Computed values

## SrO2 in I4/mmm
BEEF-vdW, with its ensemble's spread results
formation energy: -1.95 eV/atom
lab value: formation enthalpy -2.1929 eV/atom

## zabuyelite (lithium carbonate)
PBE0 results
lattice constant a: 8.288 Å
lattice constant b: 4.962 Å
lattice constant c: 6.250 Å
cell angle β: 114.15 degrees
lab value: a = 8.345, b = 4.975, c = 6.16 Å (4 K, neutron powder diffraction, on the paper's own axes)